Calculations on Ga2Al3Sb5 [Imm2] with DD-r2SCANH yield a calculated energy gap of 1.38 eV.

With rigid-ion Morse (force field), we obtain for Mg2SiO4 [P-3m1] (+1.2% uniaxial strain along [11-20]) a mean atomic volume of 10.8 A^3/atom. Experimentally, unstrained Mg2SiO4 (Pnma) has a volume of 10.37 Å³/atom (295 K, diffraction).

Calculations on PtCdAg$_2$ [P$\bar{6}$m2] with DFT (PBEsol) yield an elastic stiffness constant C$_{13}$ of 93.50 GPa, an elastic stiffness constant C$_{33}$ of 205.4 GPa, an elastic stiffness constant C$_{44}$ of 29.53 GPa, an orientationally averaged unscreened plasma frequency of 6.777 eV, a Drude ħω_p (ab-plane component) of 7.351 eV and an intraband plasma frequency ω$_p$ (E ∥ c) of 5.453 eV.

Calculations on 1T-platinum(IV) selenide [P$\bar{3}$m1] with optB88-vdW yield an average DOS within approximately ±0.4 eV of the Fermi level of 0.262 states/eV per atom.

With DFT (r2SCAN), we obtain for Ca3W2P6 [I4/mmm] a lowest ω$_{opt}$(Γ) (< 0 if imaginary) of -169.2 cm-1.

Calculations on Ca$_4$La$_4$IrRu [I4/mmm] ((001) in-plane biaxial strain of +1%, no out-of-plane cell relaxation) with DFT (r2SCAN) (remark: without LO-TO splitting) yield a top zone-centre optical mode of 206 cm-1.

Calculations on Pb$_2$SeBr$_2$ [R$\bar{3}$m] with DFT (LDA) yield an E$_f$ of -0.90 eV atom⁻¹.

With WC, we obtain for Ta$_2$WReP$_4$ [P$\bar{6}$m2] an average DOS within approximately ±0.2 eV of the Fermi level of 0.459 states/eV per atom.